Computed values

We ran PET-OMat-S (machine-learned potential) on In7AlSb8 in Amm2 and found that its Debye temperature (elastic) is 185.7 K.
We ran DFT (PBEsol) on Mn₃Zn in R3̄m, rhombohedral and found that its total magnetic moment per atom is 0.2 μ_B/atom.
When Mg₂SnO₄ in C2/m, monoclinic (+1.5% strain along [100], no Poisson relaxation) is calculated with DFT-LDA, the direction-averaged hole mass mh (harmonic mean) is 2.198 m_0.
We ran HSE06 hybrid DFT on HfZr₂Pt₂NiAl₃ in Ima2, orthorhombic and found that its electronic density of states near the Fermi level (within about 0.4 eV) is 0.290 states/eV per atom.
When Ni₈Mg in I4/mmm, tetragonal is calculated with EAM (force field), the elastic tensor component C44 is 69.31 GPa, the Hill-averaged Poisson ratio is 0.342, the vL (polycrystal) is 4.967 km s⁻¹, the isotropic aggregate VS is 2.436 km s⁻¹ and the Debye temperature (elastic) is 351.2 K.
We ran DFT-LDA on Ru₃CoAl₄ in Cmmm, orthorhombic and found that its calculated energy gap is 0.0 eV.
When Cr₄Ru in I4/m, tetragonal ((100) biaxial strain, ε = -1%) is calculated with r2SCAN meta-GGA, the c-axis length is 2.819 angstrom, the density ρ is 8.814 g/cm³, the average distance from each atom to its closest neighbor is 2.431 angstrom, the min. Ru–1NN distance is 2.536 angstrom, the longest Ru bond length in the first coordination shell is 2.819 angstrom and the (100) out-of-plane strain is 0.984 %.
We ran rev-vdW-DF2 on NaAuH2S2 in Pm and found that its atomic volume is 17 Å³ per atom.
When Zr₂Ag₂Mg₃Sn in Fmmm, orthorhombic is calculated with SevenNet-0 (machine-learned potential), the formation energy from the elements is -0.1 eV/atom.
We ran DFT (PBEsol) on Au₆InSb in Pmm2, orthorhombic (under uniaxial strain of -3% in the [100] direction) (remark: doubtful: the k-mesh, or the interpolation on it, may be too coarse) and found that its electronic density of states near the Fermi level (within about 0.2 eV) is 0.325 states/eV per atom.
We ran DFT (PBEsol) on NaBiTi₂O₆ in C2/m, monoclinic and found that its electron effective mass m* is 1.51 m_0.
We ran PET-OMAD-S+D3(BJ) (machine-learned potential) on CuHg₂AlTe₄ in Pmn2₁, orthorhombic and found that its atomic volume is 29 Å³ per atom.
When C₂₂H₁₂Se₂ in P1, triclinic is calculated with mTASK, the direction-averaged hole mass mh (harmonic mean) is 1.789 m_0.
When Ca₂Ni₄AgAs₃ in P4̄m2, tetragonal is calculated with HSE06 hybrid DFT, the formation energy from the elements is -0.6 eV/atom.
We ran EAM (force field) on FeCo₄Pd in P3m1, trigonal and found that its lowest Γ-point phonon frequency excluding acoustic modes (imaginary reported as negative) is 54.73 cm-1.
When BaTi2O5 (C2) is measured, the volume is 12.70 Å³/atom (293 K, diffraction). When BaTi₂O₅ in Pnma, orthorhombic is calculated with r2SCAN meta-GGA, the atomic volume is 14 Å³ per atom.
When CdGeTeO₆ in P312, trigonal is calculated with SCAN, the direction-averaged hole mass mh (harmonic mean) is 1.164 m_0.
When ReVS2Se2 in P-6m2 is calculated with DFT-LDA, the total magnetic moment per atom is 0.0 μ_B/atom.
We ran OFR2 on Pu in P6₃/m, hexagonal (remark: doubtful) and found that its total magnetic moment per atom is 2.0 μ_B/atom.
When CuSnO₂ in C2/m, monoclinic is calculated with r²SCAN+D3(BJ)-ATM, the largest atomic spin magnetic moment is 0.621 μB.
We ran HISS on LuNi4Ga2Al in R-3m and found that its electronic density of states near the Fermi level (within about 0.2 eV) is 0.335 states/eV per atom.
We ran B3LYP on trigonal silver fulminate (AgNCO) in R-3 and found that its calculated energy gap is 4.6 eV.
When ordered Ge₀.₆₂₅Si₀.₃₇₅ in P4̄m2, tetragonal is calculated with WC, the calculated energy gap is 0.4 eV.
We ran BEEF-vdW on AuCu₂Li in I4̄m2, tetragonal and found that its formation energy from the elements is -0.2 eV/atom.